Calculated properties

compound; symmetry; system; functional; remark; result; experimental value
ErHoCoAl₅; R3m; -; DFT-PBE; 4f levels left out; calculated band gap on the k-point mesh, which may exceed the true gap (0 if below 0.1 eV) 0.00 eV; -
In₂GaAlSb₄; Pmm2; -; HSE06@PBE; -; calculated band gap Eg 0.72 eV; -
cassiterite (tin dioxide); -; -; PW91; -; calculated band gap Eg 0.96 eV; band gap = 3.5 eV (rutile)
Sr₃ZrTi₂O₉; P4/mmm; -; DFT (r2SCAN); -; cell volume per atom 12.8 Å3/atom; -
TaNb₂CN₂; P3m1; biaxially strained by +1% in the (0001) plane; MACE-MPA-0 (machine-learned potential); -; cell volume per atom 11.3 Å3/atom; -
InGaAl₂O₆; R3; R3 site ordering, fraction of unlike pairs = 62%; DFT-PBEsol; -; E_f -2.44 eV per atom; -
3R-WS2; R3m; -0.75% biaxial strain in the (0001) plane; PBE+D3(BJ); -; "lowest zone-center optical phonon frequency (negative if imaginary) 297.5 cm-1; mean high-frequency relative permittivity 11.68; isotropically averaged refractive index n(λ → ∞) 3.418; extraordinary minus ordinary refractive index -1.129"; "WS2 (P63/mmc): size of the birefringence = 1.31 (roughly, optically negative, for light of 1,550 nm, by spectroscopic ellipsometry, on exfoliated multilayer flakes); unstrained WS2 (3R, R3m): electronic permittivity = 19 (in the basal plane, 298 K, derived from reflectance at 0.83 um); unstrained WS2 (layered, uniaxial, P63/mmc): refractive index = 2.44 (at 1550 nm, along c, spectroscopic ellipsometry)"
TiMoN₂; P6̄; -; DFT-PBEsol; -; E_f -1.18 eV per atom; -
Cd₃ZnS₃Se; Pm; +2.25% uniaxial deformation along [010]; DFT (LDA); -; cell volume per atom 23.2 Å3/atom; -
La₂TiO₅; Pnma; (001)-plane biaxial strain: +2%, cell clamped out of plane; PET-MAD-S 1.6 (machine-learned potential); -; "strain energy per atom 9.049 meV atom⁻¹; average in-plane normal stress (+ tensile, − compressive) 4.398 GPa"; -
ordered Zr₀.₅Hf₀.₅O₂; I4̄m2; in the unit cell of ZrTiO₄; DFT-PBE; "doubtful; without LO-TO splitting"; ω_max(Γ) 720 cm-1; -
MoPt; P6̄m2; -; PW91; -; calculated band gap Eg 0.00 eV; -